{"compound": "cubic Si5C3", "space_group": "P-43m", "system": "+1.5% biaxial strain in the (001) plane", "method": "DFT (PBE)", "atomic volume [Å3/atom]": 13.0}
{"compound": "CaFe2PAs", "space_group": "I4mm", "system": "-3% uniaxial strain along [100]", "method": "MACE-MPA-0 (machine-learned potential)", "atomic volume [Å3/atom]": 15.2}
{"compound": "tetragonal GaAl6BSb8", "space_group": "P-42m", "method": "DFT (PBE)", "atomic volume [Å3/atom]": 28.6}
{"compound": "α-trilithium nitride", "system": "-1.5% biaxial strain in the (10-10) plane", "method": "PET-MAD-S 1.6 (machine-learned potential)", "atomic volume [Å3/atom]": 10.6, "experimental value": "unstrained Li3N (P6/mmm): volume 11.36 Å³/atom (diffraction)"}
{"compound": "Ta2Nb3N5", "space_group": "R-3m", "system": "at 20 GPa", "method": "PET-OMat-S (machine-learned potential)", "atomic volume [Å3/atom]": 10.3}
{"compound": "MgGe2HfO5", "space_group": "P3m1", "method": "rev-vdW-DF2", "atomic volume [Å3/atom]": 15.2}
{"compound": "Ruddlesden–Popper Sr3V2O7", "space_group": "I4/mmm", "method": "DFT (PBE)", "atomic volume [Å3/atom]": 12.7}
{"compound": "monoclinic BAl7N8", "space_group": "Pm", "method": "DFT (PBE)", "atomic volume [Å3/atom]": 10.0}